We ran GGA-PBEsol on HfW2Sn [P21/m] and found that its volume per atom is 18.3 Å³ per atom. When Al4CdP4Se [R3m, No. 160] is calculated with GGA-PBEsol, the volume per atom is 21.7 Å³ per atom. When Ge2O12Y5 [C2/m, No. 12] is calculated with MACE-MPA-0 (machine-learned potential), the volume per atom is 13.3 Å³ per atom. We ran r2SCAN meta-GGA on Mo [I4/mmm, No. 139] and found that its volume per atom is 16.0 Å³ per atom. In experiments on Mo (Im-3m), the volume is 15.58 Å³/atom (diffraction). We ran HSE06 hybrid DFT on BaCa2CdMgZn2 [R3m, No. 160] and found that its volume per atom is 31.9 Å³ per atom. When Co2Cu2Ti3 [I4/mmm, No. 139] (under 12 GPa pressure) is calculated with MACE-MPA-0 (machine-learned potential), the volume per atom is 12.8 Å³ per atom. We ran HSE06 hybrid DFT on Pb4STe3 [P4/mmm] and found that its volume per atom is 32.7 Å³ per atom. We ran SevenNet-0 (machine-learned potential) on BeGeNa2O4 [I-4, No. 82] and found that its volume per atom is 11.6 Å³ per atom.